First-principles data

- Al [Fm-3m]: revPBE average volume per atom 16.7 Å³ per atom; vs lab value: volume 16.60 Å³/atom (diffraction)
- NaTl-type LiGa: DFT (LDA) average volume per atom 14.0 Å³ per atom; vs lab value: volume 14.54 Å³/atom (diffraction)
- SrMgTi2O6 [I4mm]: MACE-MPA-0 (machine-learned potential) average volume per atom 13.8 Å³ per atom
- HfSeTe [P2/m]: PBE+D3(BJ) average volume per atom 26.6 Å³ per atom
- HfSnS3O [Cm], uniaxially strained by +3.6% along [010]: DFT-PBE average volume per atom 22.0 Å³ per atom
- CaMg2Bi2 [P-3m1]: DFT-PBEsol average volume per atom 29.5 Å³ per atom; vs lab value: volume 29.57 Å³/atom (173 K, diffraction)
- ordered Ta0.5Nb0.5O2 [Cmmm], pressure: 9 GPa: SevenNet-l3i5 (machine-learned potential) average volume per atom 11.7 Å³ per atom
- W [Fm-3m]: SCAN average volume per atom 15.7 Å³ per atom; vs lab value: W (Im-3m): volume 15.85 Å³/atom (diffraction)
- TiWN2 [R-3m]: DFT-PBEsol average volume per atom 9.7 Å³ per atom
- Co2AgAl3 [Cm], at 3 GPa: SevenNet-0 (machine-learned potential) average volume per atom 13.3 Å³ per atom
- Mo6Al7 [R-3m]: EAM (force field) (remark: doubtful: it relaxed to a cell whose proportions differ from the given one's by over 8%) average volume per atom 16.2 Å³ per atom
- Heusler Ni2MgIn: DFT-PBE average volume per atom 14.8 Å³ per atom
- Pb2TiVS6 [Pmm2], ε_biax = +1.6% in the (001) plane: PET-OMat-S (machine-learned potential) (remark: doubtful: it relaxed to a cell whose proportions differ from the given one's by over 8%) average volume per atom 24.9 Å³ per atom
- PtNiGe [Amm2]: MACE-MPA-0 (machine-learned potential) average volume per atom 14.1 Å³ per atom
- CuAu-ordered Ga0.5Al0.5N, ε_biax = -1% in the (110) plane: DFT-PBE average volume per atom 11.1 Å³ per atom
- TiMo2SnS8 [C2/m]: SevenNet-0 (machine-learned potential) average volume per atom 20.7 Å³ per atom
- ZnPb4SSe4 [I4mm]: DFT (LDA) average volume per atom 25.1 Å³ per atom
- Li6CdO4 [P4_2/nmc]: PBEsol+U average volume per atom 10.0 Å³ per atom
- indium (In) [Im-3m]: DFT-PBEsol average volume per atom 25.8 Å³ per atom; vs lab value: In (I4/mmm): volume 26.14 Å³/atom (diffraction)
- InVC2 [P3m1], uniaxially strained by +2% along [0001]: PET-MAD-S 1.6 (machine-learned potential) average volume per atom 13.9 Å³ per atom
- MnWCoNi [Fmmm], -1.5% biaxial strain in the (001) plane: DFT-r2SCAN average volume per atom 11.4 Å³ per atom
- CoPtNi2Si4 [Pm], ε_biax = +2% in the (001) plane: DFT-r2SCAN average volume per atom 12.9 Å³ per atom
- InGaCuO4 [R3m], uniaxially strained by -2% along [0001]: DFT-PBEsol average volume per atom 11.5 Å³ per atom
- Sr2Co2O5 [P4/mmm], magnetic ordering: ferromagnetic: DFT-r2SCAN average volume per atom 12.3 Å³ per atom; vs lab value: Sr2Co2O5 (Ima2): volume 13.36 Å³/atom (diffraction)
- Sr2TiRuO6 [P4/mmm], ε_biax = -1.5% in the (001) plane: optB88-vdW average volume per atom 12.0 Å³ per atom
- cubic perovskite cesium cadmium fluoride [Pm-3m], ε_biax = -1% in the (001) plane: DFT-PBEsol average volume per atom 17.5 Å³ per atom
- Fe6PtPd [P4/mmm]: PET-OMat-S (machine-learned potential) average volume per atom 13.0 Å³ per atom
- LaY2NbO7 [Cmcm]: DFT-PBE average volume per atom 13.9 Å³ per atom
- H2PbO2 [Cm]: DFT-PBEsol average volume per atom 11.7 Å³ per atom
- Zn5SeTe4 [R3m]: DFT-r2SCAN average volume per atom 27.4 Å³ per atom
- HfZr3S2Se6 [Pm]: SevenNet-0+D3(BJ) (machine-learned potential) average volume per atom 23.6 Å³ per atom
- In2B [Pnnm]: PET-MAD-S 1.6 (machine-learned potential) average volume per atom 19.4 Å³ per atom